We ran DFT-r2SCAN on magnesium bismuth arsenide (Mg6Bi3As) in P-3m1, no. 164 and found that its E_form is -0.40 eV per atom.

When corundum-type indium oxide in R-3c, no. 167 is calculated with DFT-r2SCAN, the V/N is 12.8 Å3/atom. Experimentally, it has a volume of 12.61 Å³/atom (diffraction).

When K3Mn4Ta3O17 in P3m1 is calculated with DFT-HSE06, the computed energy band gap is 2.87 eV.

When Sr4Y2(Se2)(P2Se6)Se4 in P-1 is calculated with DFT-r2SCAN, the theoretical density is 4.21 g/cm³, the E_hull (compound itself excluded from the hull) is 114 meV atom⁻¹ and the cohesion energy is 4.12 eV per atom.

We ran DFT-r2SCAN on MgB7 in Imma and found that its shear modulus μ is 195 GPa and its Young's modulus is 435 GPa.

When Ti4Ta5Zn4Sn6Ge2 in P4/mbm is calculated with DFT-r2SCAN, the E_form is -0.14 eV per atom.

We ran r2SCAN+rVV10 on FeScAlCrTe6 in P2_1/m, no. 11 and found that its theoretical density is 5.20 g/cm³, its E_hull (compound itself excluded from the hull) is 41 meV atom⁻¹ and its cohesion energy is 3.76 eV per atom.

We ran DFT-r2SCAN on YMn2Ga2 intermetallic in I4/mmm, no. 139 and found that its V/N is 18.4 Å3/atom.

When molybdenum germanide (Mo20Ge17) in P2/m, no. 10 is calculated with the learned potential PET-MAD, at its own relaxed structure and not DFT's, the MLIP-relaxed volume is 15.40 Å3/atom, the ML-potential energy of formation for structures optimised with the same potential is 0.001 eV per atom and the MLIP energy above competing phases (MLIP-relaxed structures) is 147 meV atom⁻¹.

We ran DFT-r2SCAN on Th2Se3 in P42/nmc and found that its V/N is 27.4 Å3/atom.

We ran r2SCAN+rVV10 on AgSn2Bi3 intermetallic in Imm2, no. 44 and found that its theoretical density is 7.32 g/cm³, its E_hull (compound itself excluded from the hull) is 177 meV atom⁻¹, its cohesion energy is 2.78 eV per atom and its electronic density of states at the Fermi level N(EF) is 0.18 per eV per atom.

We ran a study of an altermagnet's splitting in HSE06 (with r2SCAN+U's k-mesh correction) on copper beryllium oxide (Cu3Be2O5) in P-4m2, no. 115 (remark: from a coarse k-mesh) and found that its average altermagnetic spin splitting (HSE06) is 0.135 eV.

When scandium molybdenum oxide (Sc2MoO5) in C2/m, no. 12 is calculated with DFT-r2SCAN, the computed direct band gap is 0.49 eV.

We ran DFT-r2SCAN on Zn2GeO3 in Pna2_1, no. 33 and found that its computed energy band gap is 2.81 eV.

We ran DFT-r2SCAN on CoGa2 intermetallic in P4/mmm, no. 123 (remark: the magnetic order is undecided) and found that its largest atom-resolved magnetic moment is 0.37 Bohr magnetons, its Js is 0.00 T, its absolute DOS spin polarization at EF is 0.00 % and its magnetic energy difference ΔE = E_other − EFM (lowest-energy other order) is -0.5 meV per magnetic atom.

We ran PET-OMat, harmonic, on a structure that the potential relaxed and DFT didn't on MnGeBO5 in Pnnm, no. 58 and found that its minimum optical mode frequency at Γ from a machine-learning force field (MLFF, imaginary modes negative) is 116 cm^-1, its highest Γ-point phonon frequency without LO-TO splitting (machine-learning potential) is 1072 cm^-1, its lowest cell-doubling zone-boundary phonon frequency (MLIP, imaginary modes shown as negative) is 77 cm^-1, its frequency of the most unstable phonon mode with a machine-learned interatomic potential (negative, or 0 if all modes are stable) is 0 cm^-1, its upper limit of the phonon spectrum predicted by an ML potential is 1072 cm^-1 and its average phonon frequency from a machine-learning interatomic potential is 471 cm^-1.

We ran r2SCAN+rVV10 on FeIn2SiSe6 in P-1 and found that its largest atom-resolved magnetic moment is 3.26 Bohr magnetons, its Js is 0.00 T and its magnetic energy difference ΔE = E_other − EFM (lowest-energy other order) is -16 meV per magnetic atom.

When MnInO2(BO3) in P4bm, no. 100 is calculated with r2SCAN+U, the V/N is 11.3 Å3/atom.

When manganese vanadium oxide (Mn2VO6) in P2_1/c, no. 14 is calculated with r2SCAN+U, the magnetic moment per atom is 0.00 μ_B/atom.

We ran DFT-r2SCAN on bismuth iron oxide (Bi5Fe7O18) in C2, no. 5 and found that its energy gain of noncollinear order over the lowest collinear state is 7.0 meV per magnetic atom, its noncollinear stabilization energy with the crystal structure held fixed is 7.2 meV per magnetic atom, its noncoplanar stabilization energy relative to the most stable coplanar or collinear spin configuration is 0.0 meV per magnetic atom, its E(trial's own order) − E(lowest order found, collinear or not) is 16.2 meV per magnetic atom, its ∠(Si, Sj) for the closest spins that are neither parallel nor antiparallel is 5 deg and its net magnetization per magnetic atom after relaxation of the spin directions is 0.45 Bohr magnetons.

We ran DFT-r2SCAN on Co6PtCu intermetallic in Fm-3m, no. 225 and found that its magnetic moment per atom is 1.47 μ_B/atom.

We ran r2SCAN+U on CuNOF4 in Cc and found that its shear modulus μ is 20 GPa and its Young's modulus is 52 GPa.

We ran DFT-r2SCAN on Sc3Fe3Si2B in P-62m, no. 189 and found that its bulk elastic modulus is 111 GPa.

When AgBiTe2 (silver bismuth telluride) in Fd-3m, no. 227 (non-spin-polarized) is calculated with r2SCAN+rVV10, the V/N is 29.0 Å3/atom. In experiments on AgBiTe2 (P-3m1), the volume is 29.89 Å³/atom (diffraction).

When CuAl2PN4(210) in Pnma, no. 62 is calculated with DFT-r2SCAN, the E_vac − E_VBM is 4.42 eV.

When AlMo2(BO3)3 in P-3, no. 147 is calculated with r2SCAN+U, the magnetic moment per atom is 0.00 μ_B/atom.

When Co3Se4 (tricobalt tetraselenide) in Cmce, no. 64 is calculated with DFT-r2SCAN, the E_form is -0.24 eV per atom. As measured, Co0.75Se (alloy, γ) has a formation enthalpy of -54.5 kJ/mol, or -0.323 eV/atom (298.15 K, recalculated from 700 K with estimated heat capacity, electrochemical cell EMF).

We ran DFT-r2SCAN on gadolinium scandium oxide (GdSc3O6) in Pcca, no. 54 and found that its theoretical density is 5.04 g/cm³, its E_hull (compound itself excluded from the hull) is 40 meV atom⁻¹ and its cohesion energy is 7.10 eV per atom.

We ran r2SCAN+rVV10 on Rb2(NH2)Cl in Pbcm, no. 57 and found that its magnetic moment per atom is 0.00 μ_B/atom.

When manganese cobalt germanide (Mn3CoGe2) in P-6m2, no. 187 is calculated with DFT-r2SCAN, the theoretical density is 7.51 g/cm³, the E_hull (compound itself excluded from the hull) is 96 meV atom⁻¹, the cohesion energy is 3.82 eV per atom and the electronic density of states at the Fermi level N(EF) is 0.47 per eV per atom.

We ran r2SCAN+rVV10 on magnesium mercury oxide (MgHg3O4) in P-1, no. 2 and found that its E_form is -1.04 eV per atom.

When strontium magnesium germanide (SrMgGe) in Pnma, no. 62 is calculated with DFT-r2SCAN, the E_form is -0.63 eV per atom.